DFT results

HSE predicts that Cs2 Se3 Sn1 (C2/m) has an atomic volume of 42.1 Å³/atom. In experiments on it, the volume is 41.20 Å³/atom (diffraction).
r²SCAN gives Cd1 P4 Si2 Zn1 (I-42m) an atomic volume of 20.0 Å³/atom.
r²SCAN predicts that S1 Sb4 Y5 (I4/m) has an atomic volume of 28.2 Å³/atom.
r²SCAN gives Ruddlesden–Popper Sr3V2O7 (I4/mmm) an atomic volume of 12.4 Å³/atom.
r²SCAN predicts that Nb2Te4O13 (Pc) has an atomic volume of 15.0 Å³/atom. In experiments on Nb2Te4O13 (P-1), the volume is 14.45 Å³/atom (diffraction).
r²SCAN gives Fe6 Mn1 Si1 (Cmmm) an atomic volume of 11.6 Å³/atom.
r²SCAN gives I1 P1 Zn2 (Pna2_1) an atomic volume of 25.9 Å³/atom.
GGA-PBEsol gives orthorhombic magnesium silicon nitride an atomic volume of 10.7 Å³/atom.
r²SCAN predicts that Re1 Ru3 (P6_3/mmc) has an atomic volume of 13.8 Å³/atom.
r²SCAN predicts that Ga3 Li1 P2 Se2 (Fmm2) has an atomic volume of 21.7 Å³/atom.
HSEsol predicts that Ca1 Ge1 Sr1 (Pnma) has an atomic volume of 29.9 Å³/atom. Measurements on Ca1 Ge1 Sr1 (Pnma) find a volume of 30.77 Å³/atom (diffraction).
r²SCAN predicts that YTa2N4 (Pnma) has an atomic volume of 11.7 Å³/atom.
r²SCAN gives Se2 Sn1 Y3 (C2/c) an atomic volume of 26.2 Å³/atom.
r2SCAN+rVV10 predicts that Pb3 Y1 (Pm-3m) has an atomic volume of 28.1 Å³/atom. Experimentally, it has a volume of 28.05 Å³/atom (diffraction).
r²SCAN predicts that Bi1 O6 Sr3 (R-3) has an atomic volume of 17.5 Å³/atom.
r2SCANh predicts that Cl4 F2 Rb2 Ti1 (C2/m) has an atomic volume of 25.9 Å³/atom.
r²SCAN predicts that Ag3 Sr7 (P6_3mc) has an atomic volume of 40.7 Å³/atom.
r2SCANh predicts that 6H-barium titanate has an atomic volume of 13.1 Å³/atom. Experiment gives it a volume of 13.21 Å³/atom (296 K, diffraction).
HSE06+D3 gives BaAgSeF (P4/nmm) an atomic volume of 21.3 Å³/atom.
r²SCAN gives BiScO4 (I41md) an atomic volume of 13.0 Å³/atom.
r2SCAN+rVV10 predicts that Tm5Hg2Te2 (Cmce) has an atomic volume of 26.2 Å³/atom.
r²SCAN gives Mg3 Pt5 (Cmmm) an atomic volume of 15.3 Å³/atom.
r²SCAN predicts that Mn7 O24 P6 (P-1) has an atomic volume of 11.5 Å³/atom.
HSE06+D3 predicts that gamma-GaSe (R3m) has an atomic volume of 23.7 Å³/atom. As measured, GaSe (P63/mmc) has a volume of 24.13 Å³/atom (diffraction).
r2SCAN+rVV10 gives Hf3 Zn5 (Cmmm) an atomic volume of 16.7 Å³/atom.
r²SCAN gives CaGd2O4 (Pnma) an atomic volume of 14.2 Å³/atom.
r2SCAN+rVV10 gives Fe1 Sb2 Y6 (P-62m) an atomic volume of 27.2 Å³/atom. When Fe1 Sb2 Y6 (P-62m) is measured, the volume is 26.85 Å³/atom (diffraction).
r2SCAN+rVV10 gives Bi1 Ga1 Sn2 (R3m) an atomic volume of 33.4 Å³/atom.
r²SCAN predicts that MnFe5Al6 (P4/mmm) has an atomic volume of 12.9 Å³/atom.
r²SCAN gives Ba2 Se4 Si1 (P2_1/m) an atomic volume of 30.9 Å³/atom.
r2SCAN+rVV10 predicts that Ni7 Ta6 (R-3m) has an atomic volume of 13.5 Å³/atom.
r²SCAN gives Cr1 Ni1 Te4 (C2/m) an atomic volume of 25.9 Å³/atom.